DFT results

Formula  Space group  System  Theory  Remark  Result  experiment
Mo4SSe3Te4  Cm  -  LDA  -  hole mass (harmonic mean over directions) 1.432 m_e  -
face-centered cubic argon  -  -  HSE06+D3  doubtful: two programs disagree under rVV10  lattice constant a 5.543 Å; mean distance to the nearest neighbour 3.919 Å; shortest distance from Ar to another atom 3.919 Å  a = 5.31 Å (fcc)
LiAgBa2Te2F2  P-4m2  -  PBEsol  -  hole mass (harmonic mean over directions) 0.486 m_e; shear modulus (Hill average) 22.57 GPa; Young's modulus (Hill average) 57.94 GPa; elastic constant C11 86.24 GPa; elastic constant C12 24.80 GPa  -
Ni3Te4  R-3m  -  MACE-MPA-0 (machine-learned potential)  -  shear modulus (Hill average) 18.15 GPa; Young's modulus (Hill average) 49.11 GPa; Poisson's ratio (Hill average) 0.353; longitudinal speed of sound in a polycrystal 3.221 km/s; transverse speed of sound in a polycrystal 1.535 km/s; elastic Debye temperature 185.9 K  -
CaCuAuGeS4  C2  -  MN12-SX  -  theoretical smallest direct gap 1.026 eV  -
ZrAl₂SrO₆  R32, no. 155  on the lattice of BaAl2ZrO6  r2SCAN  -  theoretical band gap 3.9 eV  -
TaWMo2C4  P3m1  -1% biaxial strain in the (0001) plane  r2SCAN  -  volume 10 Å³/atom  -
Al₂Ni₃PdTi₂  P3m1, no. 156  +2% uniaxial strain along [1-100]  PET-OMAD-S (machine-learned potential)  -  energy relative to the unstrained cell 2.824 meV/atom; uniaxial stress, positive in tension 3.322 GPa  -
Sn₄Ge₄SeSTe₆  P-1, no. 2  +1.2% biaxial strain in the (001) plane  PET-MAD-S 1.6 (machine-learned potential)  -  volume 29 Å³/atom  -
CoCrCaC₂  I-4m2, no. 119  spins up-up-down  PBEsol  -  density of states within about 0.4 eV of the Fermi level 0.687 states/eV per atom; spin polarisation near the Fermi level -4.37 %; energy relative to the parallel start 0.000 meV per Cr atom  -
Zn₂PbHgTe₄  C2/m, no. 12  -  SG4  -  density of states within about 0.2 eV of the Fermi level 0.345 states/eV per atom  -
Ba₂FeTaO₆ (barium iron tantalate)  P4/mmm, no. 123  +1.6% biaxial strain in the (001) plane, other dimensions held  r2SCAN+rVV10  not the ground state  theoretical band gap 0.0 eV  -
AuPdHf  I4mm, no. 107  -  PBEsol  without LO-TO splitting  top optical phonon 171 cm-1  -
Bi₂AuLiSe₄  P2/m, no. 10  -  PBEsol  -  density of states within about 0.2 eV of the Fermi level 0.126 states/eV per atom  -
Zn₄CsP₃  R-3m, no. 166  -  PBEsol  -  shear modulus (Hill average) 33.85 GPa; Young's modulus (Hill average) 84.49 GPa; elastic constant C11 121.5 GPa; elastic constant C12 39.66 GPa; elastic constant C13 23.38 GPa  -
Zr₃HfO₈  P1, no. 1  +1.5% biaxial strain in the (001) plane, other dimensions held  PBEsol  -  mean electron mass 1.76 m_e  -
ZrSiS₄  I4₁/amd, no. 141  at 1 GPa  PET-OMat-S (machine-learned potential)  -  volume 21 Å³/atom  -
ullmannite-type BiIrS  -  -3.6% uniaxial strain along [001], other dimensions held  PET-OMat-S (machine-learned potential)  -  energy relative to the unstrained cell 20.82 meV/atom; uniaxial stress, positive in tension -9.552 GPa  -
B2 iron rhodium  -  -  LDA  -  volume 13 Å³/atom  volume 13.41 Å³/atom (diffraction)
Al₂Cu₆CoPt₃  Cm, no. 8  -  PBEsol  -  energy of formation -0.3 eV/atom  -
CoSrS₂  P4/nmm, no. 129  -  PET-OMat-S (machine-learned potential)  -  energy of formation -1.1 eV/atom  -
Sn₃Ti₂S₅Se₅  Cm, no. 8  +3% biaxial strain in the (001) plane  PET-OMat-S+D3(BJ) (machine-learned potential)  -  volume 23 Å³/atom  -
Co₂SrBa₃O₉  P-3m1, no. 164  -  PET-OMat-S (machine-learned potential)  -  elastic constant C44 42.90 GPa; Poisson's ratio (Hill average) 0.280; longitudinal speed of sound in a polycrystal 4.928 km/s; transverse speed of sound in a polycrystal 2.723 km/s; elastic Debye temperature 366.1 K  -
HgCd₅S₃Te₃  Cm, no. 8  -0.8% biaxial strain in the (001) plane  r2SCAN  -  hole mass (harmonic mean over directions) 0.240 m_e; energy relative to the unstrained cell 0.889 meV/atom; mean in-plane stress, positive in tension -0.504 GPa  -
B₂PSb  Pmc2₁, no. 26  -  LDA  doubtful: it includes the strain energy of another functional's geometry  energy of formation 0.0 eV/atom  -
FeI3  P63/mcm  on the lattice of RuI3  HSE06  -  largest spin moment on one atom 3.776 μB  -
Pb₄Ba₃  Immm, no. 71  -  PBEsol  -  energy of formation -0.5 eV/atom  -
InPdF₆  P-1, no. 2  -  r2SCAN  -  lattice constant a 5.030 Å; lattice constant b 5.085 Å; lattice constant c 5.577 Å; density 5.126 g/cm³; mean distance to the nearest neighbour 1.995 Å  -
LiInO₂ (lithium indium oxide)  R-3m, no. 166  -  r2SCAN  -  energy of formation -1.9 eV/atom  -
Na2Ta2Se3S  P3m1  +1% biaxial strain in the (0001) plane  HSE06  -  mean electron mass 0.48 m_e  -
ScGe₃  P6₃/mmc, no. 194  -  PBEsol  -  energy of formation -0.3 eV/atom  -
YLuAl2O6  P-3m1  +2% uniaxial strain along [1-100]  r2SCAN  -  mean transverse strain -0.622 %  -